Calculated properties

DFT (PBEsol) run on ordered Ga₀.₅Al₀.₅N (#156) finished: calculated bandgap energy = 2.73 eV
PET-OMat-S (machine-learned potential) run on GaAl2P2As (Cm) finished: B0 = 74 GPa
revTPSS run on δ′-niobium nitride finished: calculated bandgap energy = 0.00 eV [observed: NbN (Fm-3m): band gap = 0 eV (a metal, no gap)]
DFT (PBE) run on tetragonal YC2 (I4/mmm) finished: average DOS within approximately ±0.2 eV of the Fermi level = 0.256 states/eV per atom, average Fermi velocity = 9.427 10⁵ m/s
revTPSS run on WTaCSi (#25) (remark: doubtful: it includes the strain energy of another functional's geometry) finished: E_f = -0.10 eV atom⁻¹
DFT (PBEsol) run on LiGa3 (Pm-3m) finished: D_calc = 5.636 g/cm3, mean nearest-neighbor separation = 2.824 Å, unit-cell parameter a = 3.993 Å, mean Li-site bond distance (CN = 12) = 2.824 Å
DFT (PBE) run on rock-salt lanthanum phosphide (#225) finished: average DOS within approximately ±0.2 eV of the Fermi level = 0.103 states/eV per atom
GFN1-xTB (tight binding) run on titanium nitride, uniaxial [110] strain of -1.2% finished: E_strained − E_unstrained = 0.999 meV per atom, uniaxial stress (tension positive) = -3.311 GPa
DFT (PBEsol) run on indium scandium nitride (In₂ScN₃) (#164) (remark: without LO-TO splitting) finished: highest-frequency Γ mode without LO–TO splitting = 585 1/cm
DFT (PBE) run on trigonal yttrium oxyfluoride, external pressure of 5 GPa finished: calculated bandgap energy = 5.12 eV [observed: YOF (R-3m) at ambient pressure: band gap = 7.2 eV (powder)]
DFT-LDA run on CsCl-type RuSi (Pm-3m) finished: average DOS within approximately ±0.4 eV of the Fermi level = 0.148 states/eV per atom
DFT (PBEsol) run on InAl₂PAs₂ (#156), uniaxial [11̄00] strain of -1.5% finished: lowest Γ-point phonon frequency excluding acoustic modes (imaginary reported as negative) = 46.53 1/cm, lattice thermal conductivity (κxx + κyy + κzz)/3 at room temperature = 16.73 W/m·K, basal-plane (⊥ c) lattice thermal conductivity at room temperature = 19.94 W/m·K, c-axis phonon thermal conductivity κph at room temperature = 10.30 W/m·K, average κL at room temperature (isotopically pure) = 16.74 W/m·K
DFT (PBEsol) run on zinc selenide finished: cell volume per atom = 22.3 Å^3/atom [observed: volume = 22.55 Å³/atom (diffraction)]
DFT (PBEsol) run on NiAs-type ZrTe (P63/mmc) finished: unit-cell parameter a = 3.689 Å, c-axis lattice parameter = 7.859 Å, D_calc = 7.847 g/cm3, mean nearest-neighbor separation = 2.898 Å [observed: a = 3.953, c = 6.647 Å (NiAs type, 298 K)]
TPSS run on intermetallic MgAgSn (#216) finished: E_f = -0.14 eV atom⁻¹
DFT (PBEsol) run on barium aluminum tantalate (#225) finished: B0 = 176 GPa